MgTm (Pm-3m): theory against experiment

Volume: calculated: r²SCAN-L 28.03 Å³/atom; DFT-PBEsol 27.56 Å³/atom; DFT-r2SCAN 27.85 Å³/atom; DFT-PBE 28.85 Å³/atom; PBE+D3+U 27.71 Å³/atom; MACE-MPA-0 (machine-learned potential) 26.48 Å³/atom; PET-OMat-S (machine-learned potential) 26.3 Å³/atom | measured: 26.24 Å³/atom (diffraction)
Lattice constant a: calculated: DFT-PBEsol 3.806 Å; DFT-PBE 3.864 Å | measured: 3.744 Å (CsCl type, 298 K); 3.707 Å (diffraction); 3.749 Å (diffraction)